First-principles data

Task: estimate the PBEsol result for Ga₆PAs₂Sb₃ (P3m1) (remark: without LO-TO splitting).
Answer: top zone-centre optical mode 344 cm-1

Task: estimate the PBE result for Cu₂InAlO₄ (P3̄m1) (remark: without LO-TO splitting).
Answer: top zone-centre optical mode 719 cm-1

Task: estimate the EAM (force field) result for hcp copper (P6₃/mmc) (+2% biaxial strain in the (0001) plane, other dimensions held) (remark: without LO-TO splitting).
Answer: top zone-centre optical mode 248 cm-1

Q: What does PBE give for LiPSe₂ (Cc) (remark: without LO-TO splitting)?
A: The top zone-centre optical mode is 386 cm-1.

Task: estimate the PBEsol result for TiHfO₄ (Cmmm) (remark: without LO-TO splitting).
Answer: top zone-centre optical mode 800 cm-1

Q: What does MACE-MPA-0 (machine-learned potential) give for B20 CoSi (P213) (+1.2% biaxial strain in the (001) plane) (remark: without LO-TO splitting)?
A: The top zone-centre optical mode is 406 cm-1.
In the lab, unstrained CoSi (B20 cubic, P213) shows a highest zone-centre phonon of 423.4 cm⁻¹ (single crystal, 40 K, inelastic neutron scattering).

Task: estimate the PBE result for titanium nitride (on the lattice of HfN) (remark: without LO-TO splitting).
Answer: top zone-centre optical mode 292 cm-1

Task: estimate the PBE result for CuAl (P6̄m2) (-0.75% uniaxial strain along [0001]) (remark: without LO-TO splitting).
Answer: top zone-centre optical mode 307 cm-1

Task: estimate the SevenNet-0 (machine-learned potential) result for HfZr2TaO8 (P-4m2) (remark: without LO-TO splitting).
Answer: top zone-centre optical mode 580 cm-1

Task: estimate the PW91 result for rock-salt zinc oxide (remark: without LO-TO splitting).
Answer: top zone-centre optical mode 212 cm-1
As measured, ZnO (P63mc) has a highest zone-centre phonon of 552 cm⁻¹ (the silent B1 mode, at 10 K, by inelastic neutron scattering, on a single crystal).

Q: What does PBEsol give for InAlN₂ (P3m1) (at 15 GPa) (remark: without LO-TO splitting)?
A: The top zone-centre optical mode is 790 cm-1.

Task: estimate the PBE result for L21 Rh₂CuSn (+2.4% biaxial strain in the (001) plane) (remark: without LO-TO splitting).
Answer: top zone-centre optical mode 193 cm-1

Q: What does WC give for a 2D sheet of tungsten ditelluride (+1% biaxial strain in its plane) (remark: without LO-TO splitting)?
A: The top zone-centre optical mode is 241 cm-1.

Task: estimate the PET-OMat-S (machine-learned potential) result for TiNb6N7 (R-3m) (remark: without LO-TO splitting).
Answer: top zone-centre optical mode 518 cm-1

Q: What does PET-OMAD-S (machine-learned potential) give for PbGe₇ (P3m1) (remark: without LO-TO splitting)?
A: The top zone-centre optical mode is 267 cm-1.

Task: estimate the PET-MAD-S 1.6 (machine-learned potential) result for AlSc2Ga3N6 (P3m1) (remark: without LO-TO splitting).
Answer: top zone-centre optical mode 742 cm-1